DFT results

crystal	space group	system	functional	remark	result	experimental value
ordered Sn0.5Ge0.5O	P4/nmm, #129	(001) plane strained biaxially by +1.5%	rev-vdW-DF2	-	E_strained − E_unstrained 3.796 meV per atom; mean in-plane stress σ_∥ (positive = tensile) 2.685 GPa	-
tetragonal rutile O2V	-	-	LAK	doubtful: it includes the strain energy of another functional's geometry	ΔE_f -2.74 eV/atom	formation enthalpy -713 kJ/mol (tetragonal)
SrGaSn	P63/mmc	-	DFT (r2SCAN)	-	lattice parameter along the a axis 4.562 angstrom; length of lattice vector c 18.93 angstrom; ρ 5.374 g/cm³; average nearest-neighbor distance ⟨d_NN⟩ 2.937 angstrom	a = 4.552, c = 18.664 Å (diffraction)
delta-H2Hf	-	-	DFT (PBEsol)	doubtful: the cell is unstable against strain in DFT	C11 97.43 GPa; C12 189.6 GPa; C44 -46.63 GPa	-